DFT results

Compound  Symmetry  System  measured  Theory  Result
tetragonal ordered Cd₀.₆Zn₀.₄Se₀.₂Te₀.₈  I4̄m2  -  -  HSE06  calculated direct gap Eg,dir 1.615 eV
MgO2  Pa-3  -3% biaxial strain in the (001) plane  MgO2 (Pa-3): optical gap = 4.41 eV (nanostructure, UV-Vis absorption)  M11  calculated direct gap Eg,dir 12.43 eV
rhombohedral ordered Sn₀.₂₅Ge₀.₇₅Se₀.₂₅Te₀.₇₅  R3m  -  -  LDA  calculated direct gap Eg,dir 0.422 eV
LaSF  P-6m2  on the lattice of LaSeF  unstrained LaSF (tetragonal, PbFCl type, P4/nmm): optical gap = 3.0 eV (diffuse reflectance)  PBEsol  calculated direct gap Eg,dir 1.573 eV
SiGe  P21  -  -  r2SCAN  calculated direct gap Eg,dir 1.189 eV
trigonal Sn₂PtSe₆  P3̄m1  -  -  HSE06  calculated direct gap Eg,dir 1.671 eV
rhombohedral ordered Ga₂Si₀.₅Ge₁.₅O₇  R3̄m  constrained to the In₄SiGe₃O₁₄ lattice  -  r2SCAN  calculated direct gap Eg,dir 0.845 eV
Cd4Zn2Se5Te  P3m1  at 0.5 GPa  -  evGW0@r²SCAN  calculated direct gap Eg,dir 0.982 eV
InGaS2  R3m  -1% uniaxial strain along [0001]  -  rVV10  calculated direct gap Eg,dir 0.523 eV
AgSc4AlSe8  P-42m  -  -  CAM-B3LYP  calculated direct gap Eg,dir 5.355 eV
orthorhombic ordered Mg₀.₄Cd₀.₄Zn₀.₂Te  Imm2  -  -  HSE06  calculated direct gap Eg,dir 2.207 eV
trigonal Ba₂PbS₃  P3̄m1  -  -  TASK  calculated direct gap Eg,dir 3.342 eV
hexagonal KYO₂  P6₃/mmc  -  -  HSE06  calculated direct gap Eg,dir 5.714 eV
rhombohedral Sc₂S₃ (scandium(III) sulfide)  R3̄c  -  Sc2S3 (Fddd): band gap = 2.8 eV  EV93  calculated direct gap Eg,dir 2.004 eV
rhombohedral ZnZrF₆ (zinc hexafluorozirconate)  R3̄  -0.8% strain applied along the [0001] axis  -  ωB97X  calculated direct gap Eg,dir 14.18 eV
double perovskite Cs₂AgInF₆  Fm3̄m  -  -  LDA  calculated direct gap Eg,dir 1.712 eV
tetragonal Al₂PBi  I4̄2d  -  -  HSE06  calculated direct gap Eg,dir 1.474 eV
orthorhombic Cs₂PdF₃Cl  Amm2  -  -  HSE06  calculated direct gap Eg,dir 3.963 eV
orthorhombic Cu₂SiS₃  Cmc2₁  uniaxially strained by +2% along [100], zero transverse strain  unstrained Cu2SiS3 (Cc): band gap = 2.56 eV (powder)  B3LYP  calculated direct gap Eg,dir 2.882 eV; strain energy per atom 2.523 meV per atom; axial stress under uniaxial loading (tensile positive) 2.092 GPa
AgInC4N4  P-43m  at 1.5 GPa  -  B3PW91  calculated direct gap Eg,dir 6.050 eV
tetragonal Ga₃PAs₂  I4̄m2  -1.2% biaxial strain parallel to (001)  -  PBE0  calculated direct gap Eg,dir 2.499 eV
low-pressure magnesium boron nitride  -  +1% biaxial (112̄0) strain at constant perpendicular cell length  -  HSE06  calculated direct gap Eg,dir 2.581 eV; strain energy per atom 1.902 meV per atom; ⟨σ∥⟩ (tension positive) 2.557 GPa
monoclinic YInSc₂Al₂N₆  Cm  -  -  HSE06  calculated direct gap Eg,dir 2.627 eV
monoclinic Li₂CdSiSe₂STe  Cm  -  -  LDA  calculated direct gap Eg,dir 1.654 eV